Simulation summary

Formula	Symmetry	Case	Theory	Remark	Result	expt.
TeZr3	No. 123	-	HSE06	doubtful: it includes the strain energy of another functional's geometry	E_f 0.3 eV per atom	-
CGaTaTi	No. 164	-	PBEsol	-	volume 14 Å³ per atom	-
Fr2YInI6	Fm-3m	-	HSE06	-	computed bandgap 3.3 eV	-
rocksalt MgO	-	under biaxial strain of +2.4% in the (110) plane	BEEF-vdW	-	volume 10 Å³ per atom	unstrained MgO (Fm-3m): volume = 9.35 Å³/atom (300 K, diffraction)